{"formula": "tetragonal Zn3MgO4", "sg": "I-42m, no. 121", "case": "ε_biax = +1.5% in the (001) plane", "xc": "rigid-ion Morse (force field)", "mean atomic volume [Å^3/atom]": 11.8}
{"formula": "tetragonal GeSi2", "sg": "I-4m2, no. 119", "case": "ε_biax = +0.5% in the (001) plane", "xc": "Tersoff (force field)", "mean atomic volume [Å^3/atom]": 21.0}
{"formula": "orthorhombic AlB5P6", "sg": "Amm2, no. 38", "case": "under 1.5 GPa", "xc": "PBE+D3(BJ)", "mean atomic volume [Å^3/atom]": 15.6}
{"formula": "LiNbO3-type MnTiO3", "xc": "PET-OMat-S (machine-learned potential)", "remark": "not the ground state", "mean atomic volume [Å^3/atom]": 11.1, "measured": "MnTiO3 (R-3): volume = 10.89 Å³/atom (diffraction)"}
{"formula": "trigonal Nb2TiN3", "sg": "P-3m1, no. 164", "xc": "MACE-MPA-0 (machine-learned potential)", "mean atomic volume [Å^3/atom]": 10.4}
{"formula": "W", "sg": "Im-3m", "case": "-0.75% biaxial strain in the (110) plane", "xc": "GFN1-xTB (tight binding)", "mean atomic volume [Å^3/atom]": 16.9, "measured": "unstrained W (Im-3m): volume = 15.85 Å³/atom (diffraction)"}
{"formula": "indium nitride", "xc": "AM05", "mean atomic volume [Å^3/atom]": 15.5, "measured": "volume = 15.39 Å³/atom (diffraction)"}
{"formula": "TaMo2N3", "sg": "P-3m1", "case": "+1.5% biaxial strain in the (10-10) plane", "xc": "PET-OMat-S (machine-learned potential)", "mean atomic volume [Å^3/atom]": 10.5}
{"formula": "tetragonal RuZrSr2O6", "sg": "P4/mbm, no. 127", "case": "uniaxial strain ∥ [110]: +1%", "xc": "DFT (LDA)", "mean atomic volume [Å^3/atom]": 12.4}
{"formula": "rhombohedral nickel(II) bromide", "sg": "R-3m, no. 166", "xc": "rev-vdW-DF2", "mean atomic volume [Å^3/atom]": 22.8, "measured": "volume = 24.21 Å³/atom (diffraction)"}
{"formula": "tetragonal PbSnSr2O6", "sg": "P4/mmm, no. 123", "xc": "SevenNet-0 (machine-learned potential)", "mean atomic volume [Å^3/atom]": 14.8}
{"formula": "cuprite (copper(I) oxide)", "case": "ε_biax = -1.2% in the (110) plane", "xc": "rigid-ion Morse (force field)", "mean atomic volume [Å^3/atom]": 12.9, "measured": "unstrained Cu2O (Pn-3m): volume = 12.96 Å³/atom (diffraction)"}
{"formula": "monoclinic PdPtTeSe3", "sg": "Pc, no. 7", "case": "ε_biax = +3% in the (001) plane", "xc": "optB88-vdW", "remark": "doubtful: it relaxed to a cell whose proportions differ from the given one's by over 8%", "mean atomic volume [Å^3/atom]": 25.8}
{"formula": "triclinic FeLa2SiO6", "sg": "P-1, no. 2", "xc": "SevenNet-l3i5 (machine-learned potential)", "remark": "not the ground state", "mean atomic volume [Å^3/atom]": 11.6}
{"formula": "RuFe2Pt", "sg": "P4/mmm", "case": "+0.5% biaxial strain in the (001) plane", "xc": "DFT-PBEsol", "mean atomic volume [Å^3/atom]": 12.9}
{"formula": "orthorhombic AlInSbAs", "sg": "Pmm2, no. 25", "xc": "DFT-r2SCAN", "mean atomic volume [Å^3/atom]": 28.7}
{"formula": "hexagonal Hf5Si3", "sg": "P63/mcm, no. 193", "xc": "DFT (LDA)", "mean atomic volume [Å^3/atom]": 17.6}
{"formula": "orthorhombic LiSbTe2", "sg": "Imma, no. 74", "xc": "DFT-PBEsol", "mean atomic volume [Å^3/atom]": 27.3}
{"formula": "orthorhombic BaSbBr", "sg": "Fdd2, no. 43", "xc": "AM05", "mean atomic volume [Å^3/atom]": 38.4}
{"formula": "tetragonal RuFe2Ba5O10", "sg": "I4/mmm, no. 139", "xc": "PBE+U", "mean atomic volume [Å^3/atom]": 16.6}
{"formula": "trigonal MoWS3Te", "sg": "P3m1, no. 156", "xc": "PBE+D3(BJ)", "mean atomic volume [Å^3/atom]": 18.8}
{"formula": "orthorhombic MnLi2F4", "sg": "Cmmm, no. 65", "case": "ε_biax = -2% in the (001) plane", "xc": "DFT-PBEsol", "mean atomic volume [Å^3/atom]": 10.9}
{"formula": "hexagonal HfSiC2", "sg": "P63mc, no. 186", "case": "ε_biax = +1% in the (0001) plane", "xc": "DFT-PBE", "mean atomic volume [Å^3/atom]": 13.4}
{"formula": "tetragonal Ru2TaTi", "sg": "P4/mmm, no. 123", "case": "under 2 GPa", "xc": "DFT-PBEsol", "mean atomic volume [Å^3/atom]": 14.6}
{"formula": "trigonal Cu4Cl3Br", "sg": "P3m1, no. 156", "case": "uniaxial strain ∥ [1-100]: +2.4%", "xc": "DFT-PBEsol", "mean atomic volume [Å^3/atom]": 19.3}
{"formula": "tetragonal Ge2ZrTiO6", "sg": "P4/mmm, no. 123", "case": "under 6 GPa", "xc": "DFT-PBE", "mean atomic volume [Å^3/atom]": 12.5}
{"formula": "AlIn3N4", "sg": "Cm", "xc": "GFN1-xTB (tight binding)", "mean atomic volume [Å^3/atom]": 16.1}
{"formula": "AlNbO4", "sg": "P-4m2", "xc": "SevenNet-0 (machine-learned potential)", "mean atomic volume [Å^3/atom]": 10.1}
{"formula": "wurtzite InAs", "sg": "P63mc", "xc": "DFT-PBE", "mean atomic volume [Å^3/atom]": 29.6, "measured": "InAs (F-43m): volume = 27.79 Å³/atom (diffraction)"}
{"formula": "monoclinic Sn2In2Au", "sg": "C2/c, no. 15", "case": "uniaxial strain ∥ [001]: +2.4%", "xc": "DFT-PBE", "mean atomic volume [Å^3/atom]": 26.2}
{"formula": "HfZr2CN2", "sg": "I4mm", "case": "+1.6% biaxial strain in the (001) plane", "xc": "MACE-MPA-0 (machine-learned potential)", "mean atomic volume [Å^3/atom]": 12.5}
{"formula": "BeZn2S2Se", "sg": "P3m1", "xc": "PET-OMAD-S (machine-learned potential)", "mean atomic volume [Å^3/atom]": 18.5}